| Compound | Space group | System | Method | Remark | Volume per atom [Å³ per atom] | experimental value |
|---|---|---|---|---|---|---|
| trigonal In₅AlP₅As | P3m1 | - | PET-OMAD-S (machine-learned potential) | - | 25 | - |
| tetragonal ordered In₀.₈Ga₀.₂N | I4̄ | ε_biax = +2.4% in the (001) plane | PET-OMat-S+D3(BJ) (machine-learned potential) | - | 15 | - |
| Cs3InBr6 | Fm-3m | - | MACE-MPA-0+D3(BJ) (machine-learned potential) | - | 44 | - |
| trigonal Zr₂TiSn₂Se₁₀ | P3m1 | [11̄00] axis strained uniaxially by -1.6% | PET-MAD-S 1.6+D3(BJ) (machine-learned potential) | - | 25 | - |
| monoclinic ordered In₀.₂Ga₀.₈N | Cm | under 6 GPa | PET-OMAD-S (machine-learned potential) | - | 12 | - |
| orthorhombic Ta₃Ti₂W₃ | Immm | - | r2SCAN meta-GGA | - | 17 | - |
| cubic Ca₆In₂O | Fm3̄m | ε_biax = +1% in the (110) plane | SevenNet-0 (machine-learned potential) | - | 29 | - |
| hexagonal Hg₃S₂Se | P6₃mc | ε_biax = +1% in the (0001) plane | HSE06 hybrid DFT | - | 28 | - |
| alpha-tellurium dioxide | P4₁2₁2 | ε_biax = +1% in the (001) plane | DFT (PBEsol) | - | 15 | unstrained TeO2 (P41212): volume 14.66 Å³/atom (diffraction) |
| HfTiIn4Al6 | I-42m | - | r2SCAN+D3(BJ)-ATM | - | 19 | - |
| monoclinic CuHg₂InS₄ | Cm | ε_biax = -3.6% in the (100) plane | vdW-DF-C09 | - | 22 | - |
| monoclinic ordered Ga₀.₈Al₀.₂Sb | Cm | - | DFT (PBEsol) | doubtful: it relaxed to a cell whose proportions differ from the given one's by over 8% | 29 | - |
| cubic SiC₂N₄ | Pn3̄m | ε_biax = +2% in the (001) plane | CHGNet 0.3.0 (machine-learned potential) | - | 21 | - |
| monoclinic RbKOsO₂F₄ | Cm | under 16 GPa | HSE06 hybrid DFT | - | 12 | - |
| rhombohedral C₃H₁₂AlN | R3m | - | SCAN+rVV10 | - | 9 | - |
| orthorhombic Co₂Ni₃Si₁₀ | Immm | ε_biax = +1.2% in the (001) plane | MACE-MPA-0 (machine-learned potential) | - | 13 | - |
| monoclinic ordered MnP₀.₂₅As₀.₇₅ | Pm | [001] axis strained uniaxially by +3.6% | MACE-MPA-0 (machine-learned potential) | - | 14 | - |
| cubic LiAlC₄N₄ | P4̄3m | - | HSE06 hybrid DFT | - | 21 | - |
| orthorhombic Hg₄ZnSe₄Te | Imm2 | ε_biax = +2% in the (001) plane | Stillinger-Weber (force field) | - | 29 | - |
| monoclinic AsS₂ | C2/m | [010] axis strained uniaxially by +2% | HSE06+D3 | - | 24 | - |
| tetragonal Cs₂PdMgBr₆ | I4/mmm | - | r2SCAN meta-GGA | - | 33 | - |
| tetragonal Mn₂RuAuSb₂ | P4̄m2 | [110] axis strained uniaxially by +3% | DFT (PBEsol) | - | 19 | - |
| ZrPtSe2Te2 | P-3m1 | - | r2SCAN+rVV10 | - | 25 | - |
| Ta7Mo | P4/mmm | +1% biaxial strain in the (001) plane | r2SCAN meta-GGA | - | 18 | - |